PBE0 predicts that CoBr2 [P-3m1] has an ε(0) of 5.4.
In experiments on BaMoO4 (I41/a), the static permittivity is 9.3 (ceramic, microwave frequency). r²SCAN+rVV10 predicts that scheelite-type barium molybdate [I41/a, #88] has an ε(0) of 9.2.
Experimentally, B4C (R-3m) has a static permittivity of 10 (rhombohedral). r2SCAN meta-GGA predicts that rhombohedral boron carbide has an ε(0) of 8.7.
In experiments on Ag2Mo2O7 (P-1), the static permittivity is 13.3 (ceramic, microwave, sintered at 460 C). r2SCAN meta-GGA gives Ag2Mo2O7 [P-1] an ε(0) of 16.7.
Experimentally, LaPO4 (P21/c) has a static permittivity of 11.1 (ceramic, microwave frequency). r2SCAN meta-GGA gives monoclinic lanthanum phosphate an ε(0) of 12.0.
HSE06 hybrid DFT gives LiAl(PO4)(OH) [P-1, #2] an ε(0) of 7.0.
As measured, Sb2Te3 (R-3m) has a static permittivity of 168 (in the basal plane). r2SCAN meta-GGA predicts that rhombohedral antimony telluride [R-3m, #166] has an ε(0) of 145.0.
r²SCAN+U, with HSE06's ε∞ gives orthorhombic thulium orthoferrite an ε(0) of 23.8.
r²SCAN+D4 predicts that Cs2W3O9(TeO3) [P63, #173] has an ε(0) of 21.1.
Experiment gives TbMnO3 (Pnma) a static permittivity of 19.85 (single crystal, along c, 5 K, infrared reflectivity). HSE06+D3 predicts that terbium manganite (TbMnO3) [Pnma, #62] has an ε(0) of 16.4.
Experiment gives Ca3ZrSi2O9 (P21/c) a static permittivity of 10.6 (ceramic, at microwave frequency). RPBE gives baghdadite (Ca3ZrSi2O9) an ε(0) of 14.1.
Experiment gives SrMoO4 (I41/a) a static permittivity of 9.49 (ceramic, microwave frequency). GGA-PBE gives tetragonal strontium molybdate an ε(0) of 10.3.
In experiments on Mg4Nb2O9 (P-3c1), the static permittivity is 12.4 (powder, microwave dielectric measurement). BLYP gives corundum-type Mg4Nb2O9 an ε(0) of 15.4.
In the lab, AgI (F-43m) shows a static permittivity of 7 (zinc blende). r²SCAN0 gives zincblende silver iodide an ε(0) of 6.0.
Measurements on MgNb2O6 (Pbcn) find a static permittivity of 21.7 (powder, microwave dielectric measurement). BLYP gives columbite-type magnesium niobate an ε(0) of 25.1.
As measured, NiI2 (R-3m) has a static permittivity of 8 (in the basal plane, infrared reflectivity). HSEsol gives CdCl2-type NiI2 [R-3m] an ε(0) of 6.8.